Simulation summary

According to DFT (r2SCAN), the Zr-Pt-Sn compound ZrPtSn (space group F-43m, no. 216) has a volume per atom of 21.6 Å3/atom. According to DFT (r2SCAN), Ir7Ga8 (space group Pmmm) has a volume per atom of 14.4 Å3/atom. At the hybrid DFT (HSE06) level, ZB gallium(III) arsenide shows a volume per atom of 22.9 Å3/atom. In the lab, GaAs (F-43m) shows a volume of 22.59 Å³/atom (diffraction). At the r2SCAN+U level, ferric molybdate (space group R-3, no. 148) shows a volume per atom of 17.1 Å3/atom. According to DFT (r2SCAN), CsCa2SmCu8Si6As2 (space group P4/mmm, no. 123) has a volume per atom of 18.0 Å3/atom. At the r2SCAN+rVV10 level, CsCuTiSeS2 (space group Cmcm) shows a volume per atom of 23.2 Å3/atom. At the DFT (r2SCAN) level, La2Po3 (space group R-3m, no. 166) shows a volume per atom of 43.6 Å3/atom. According to r2SCAN+rVV10, mercury molybdenum telluride (HgMo2Te4) (space group P-6m2, no. 187) has a volume per atom of 26.4 Å3/atom.